In the lab, Al2O3 (hR10, R-3c) at ambient pressure shows a band gap of 8.7 eV (ceramic, >99% purity). rSCAN gives Al2O3 [P63/mmc] (pressurized to 4 GPa) a calculated E_g (direct) of 5.438 eV.
DFT-PBEsol gives HfGeO4 [Pmmm] a calculated E_g (direct) of 1.174 eV.
evGW0@r²SCAN predicts that MgAl4As4Se [R3m] has a calculated E_g (direct) of 2.892 eV.
DFT (r2SCAN) predicts that Fr4BiAsSb4 [Fmm2] has a calculated E_g (direct) of 0.550 eV.
r²SCANh gives Ca4SbCl5 [Immm] a calculated E_g (direct) of 2.119 eV.
hybrid DFT (HSE06) gives AlBNP [P3m1] (-1.5% (0001) biaxial strain) a calculated E_g (direct) of 2.305 eV.
PBEsol0 predicts that TiSi3O8 [Cmmm] has a calculated E_g (direct) of 4.298 eV.
GW (G0W0@r²SCAN) predicts that YAl2CNO [R-3m] (constrained to the ScAl2CNO lattice) has a calculated E_g (direct) of 1.794 eV.
In the lab, unstrained BaAl2O4 (P63) shows a band gap of 5.8 eV (approximate). GLLB-SC predicts that paraelectric BaAl2O4 (ε_[0001] = +3%, uniaxial) has a calculated E_g (direct) of 7.941 eV.
DFT (r2SCAN) gives Ga6AsSb5 [Pmm2] a calculated E_g (direct) of 0.276 eV.
rSCAN gives SrCaSi [P42/mmc] a calculated E_g (direct) of 0.325 eV.
RS-DDH predicts that Ba4SrAu2S7O [Cm] has a calculated E_g (direct) of 1.415 eV.
As measured, BP (F-43m) has a smallest direct gap of 4.25 eV (film, photo- and electroreflectance). vdW-DF3-opt2 gives wurtzite BP (under uniaxial strain of +1.6% in the [11-20] direction, other dimensions fixed) a calculated E_g (direct) of 2.590 eV.
revPBE0+SOC gives ordered Cd0.2Zn0.8Te [R3m] a calculated E_g (direct) of 2.333 eV.
hybrid DFT (HSE06) gives YScAu2O6 [P2/m] a calculated E_g (direct) of 1.903 eV.
DFT (LDA) gives NaLi2Sb [R3m] (constrained to the NaLi2As lattice) (remark: doubtful: the gap is so narrow that the bands may be crossed or inverted) a calculated E_g (direct) of 0.142 eV.
Experimentally, ZnIn2S4 (R3m) has a band gap of 2.86 eV (300 K, direct, allowed, optical). HSE06+D3 predicts that rhombohedral ZnIn2S4 [R3m] has a calculated E_g (direct) of 1.237 eV.
DFT-PBEsol predicts that InGa3Al4P8 [R3m] has a calculated E_g (direct) of 1.346 eV.
DD-PBE0 gives ScGaAlN3 [I4mm] a calculated E_g (direct) of 1.554 eV.
WC predicts that Na2SnZrS4 [P2/m] (constrained to the Na2SnZrSe4 lattice) has a calculated E_g (direct) of 0.403 eV.
SCAN gives NaAuO2 [Cmcm] a calculated E_g (direct) of 2.230 eV.
hybrid DFT (HSE06) predicts that BaGaAlSe4 [P4/nbm] (+0.75% biaxial strain in the (001) plane) has a calculated E_g (direct) of 3.172 eV, an E(ε) − E(0) of 0.562 meV atom⁻¹ and a direction-averaged in-plane stress σ_ip (positive for tension) of 0.404 GPa.
DFT (r2SCAN) predicts that In5PAsSb3 [Imm2] (at 1 GPa) (remark: doubtful: the gap is so narrow that the bands may be crossed or inverted) has a calculated E_g (direct) of 0.125 eV.
B3PW91 predicts that In3Ga2AlP6 [Pmm2] has a calculated E_g (direct) of 2.401 eV.
Experiment gives AlN (F-43m) a smallest direct gap of 5.93 eV (film, spectroscopic ellipsometry). TPSSh gives AlN [Fm-3m] (+1.2% shear strain between [110] and [001]) a calculated E_g (direct) of 6.715 eV.
hybrid DFT (HSE06) predicts that BaCdSe2O6 [R-3] has a calculated E_g (direct) of 5.704 eV.
hybrid DFT (HSE06) gives NaBiSe2 [R-3m] a calculated E_g (direct) of 1.891 eV.
r²SCAN+SOC predicts that Pb3SnS4 [R-3m] (remark: doubtful: the gap is so narrow that the bands may be crossed or inverted) has a calculated E_g (direct) of 0.104 eV.
DFT-PBEsol predicts that CdAlSiN3 [P21] has a calculated E_g (direct) of 2.865 eV.
As measured, SrHfO3 (Pnma) has a band gap of 6.1 eV (film, spectroscopic ellipsometry). DFT (LDA) gives SrHfO3 [Cmcm] (-2% biaxial strain in the (001) plane) a calculated E_g (direct) of 3.705 eV.
DD-RSH-CAM predicts that HfTiS4 [P-3m1] has a calculated E_g (direct) of 1.502 eV.
Measurements on TiO2 (anatase, I41/amd) find a smallest direct gap of 3.5 eV. DFT-PBEsol gives baddeleyite-type TiO2 [P21/c] a calculated E_g (direct) of 2.313 eV.